Computed values

* TiZnCu2Se4 [I-42m, tetragonal]: GGA-PBEsol enthalpy of formation -0.55 eV per atom
* GaCu2ScO4 [P-3m1, trigonal], external pressure of 6 GPa: r2SCAN0 (remark: doubtful: the step to a band edge, which was taken from another method's bands, may not hold here) computed minimum vertical band gap 4.811 eV
* AuBr [Fm-3m, cubic]: optB88-vdW atomic volume 24.7 A^3/atom; vs observed: AuBr (I41/amd): volume 27.85 Å³/atom (diffraction)
* BaPbZr2O6 [Amm2], at 3 GPa: r²SCAN (remark: doubtful) directionally averaged hole effective mass (harmonic mean) 1.645 m₀
* ZrTi2N2O [I4mm]: MACE-MPA-0 (machine-learned potential) (remark: without LO-TO splitting) maximum zone-center phonon frequency (no LO-TO splitting) 545 cm^-1
* ScGaAlN3 [I4mm]: MS2 (remark: doubtful) electron band mass 0.31 m₀
* fluorite RuO2: GGA-PBEsol E − E(Pa-3) 127.5 meV/atom
* TiCoGa5 [P4/mmm], +2% uniaxial strain along [001], other dimensions held: PET-OMAD-S (machine-learned potential) strain energy 2.713 meV/atom, σ (uniaxial, tension positive) 2.807 GPa
* YScN2 [P4/mmm, tetragonal]: WC atomic volume 12.9 A^3/atom
* GaAuO2 [P6_3/mmc, hexagonal]: MACE-MPA-0 (machine-learned potential) atomic volume 12.6 A^3/atom
* Cr4HgO7 [C2/c, monoclinic]: PBE+U lattice parameter along the a axis 13.79 Å, cell parameter along the b axis 9.914 Å, c-axis length 5.293 Å, interaxial angle β in the conventional cell 105.6 °
* Ga3In2PAs4 [R3m, rhombohedral]: GGA-PBEsol enthalpy of formation -0.25 eV per atom
* Pd [Fm-3m]: r²SCAN elastic constant C44 61.82 GPa, Poisson's ratio from the Hill-averaged bulk and shear moduli 0.398, v_L (polycrystal) 4.488 km s⁻¹, transverse acoustic velocity v_T in polycrystalline form 1.846 km s⁻¹, Debye temperature (elastic) 252.6 K; vs observed: C44 71.37 GPa (single crystal, 293 K, ultrasonic), Poisson's ratio 0.39 (polycrystal, 295 K), longitudinal speed of sound 4.68 km/s, transverse speed of sound 1.958 km/s (298 K, quasi-isotropic), Debye temperature 270 K (resistivity, high-temperature value, from about a third of theta to theta)
* Pb2F2ClBr [P4mm, tetragonal], uniaxial [100] strain of +1.5%: HSE computed band-gap energy 4.06 eV
* Ni3PtSiGe3 [Pm, monoclinic], (001)-plane biaxial strain: -3.6%: GGA-PBEsol N(E) within ~0.2 eV of E_F 0.379 states/eV per atom, strain energy 28.72 meV/atom, avg. in-plane stress (+ = tension) -9.377 GPa
* KNa2Se3 [Amm2, orthorhombic]: PBE+D3(BJ) (remark: doubtful: the gap is so narrow that the bands may be inverted) electron band mass 0.33 m₀